{"compound": "BaLiTeF", "space_group": "P4/nmm", "system": "biaxially strained by -0.8% in the (110) plane", "method": "r2SCAN", "atomic volume [Å³ per atom]": 24.5}
{"compound": "MgTe", "space_group": "Fm-3m", "system": "3 GPa", "measured": "MgTe (P63mc) at ambient pressure: volume = 32.42 Å³/atom (diffraction)", "method": "LDA", "atomic volume [Å³ per atom]": 24.5}
{"compound": "HfZrO4", "space_group": "P-4m2", "method": "vdW-DF-C09", "atomic volume [Å³ per atom]": 11.1}
{"compound": "LaPt3B", "space_group": "P6/mmm", "system": "(0001) biaxial strain, ε∥ = +1.6%, ε⊥ = 0", "method": "r²SCAN+rVV10", "density of states within about 0.2 eV of the Fermi energy [states/eV per atom]": 0.408}
{"compound": "Li2CdSn", "space_group": "P-6m2", "method": "SCAN", "atomic volume [Å³ per atom]": 20.8}
{"compound": "AlBNAs", "space_group": "P-6m2", "method": "r²SCAN+D3(BJ)", "theoretical lowest direct bandgap [eV]": 0.847}
{"compound": "NbTi3O8", "space_group": "C2/m", "system": "biaxially strained by +2.4% in the (100) plane", "method": "BLYP", "theoretical energy band gap [eV]": 0.00}
{"compound": "Ti2TaRu3", "space_group": "Cmmm", "method": "PBEsol", "a-axis length [angstrom]": 6.149, "lattice constant b [angstrom]": 18.45, "c-axis length [angstrom]": 3.083, "calculated density [g/cm^3]": 11.01, "mean nearest-neighbour distance [angstrom]": 2.657, "minimum first-shell distance around Ru [angstrom]": 2.642}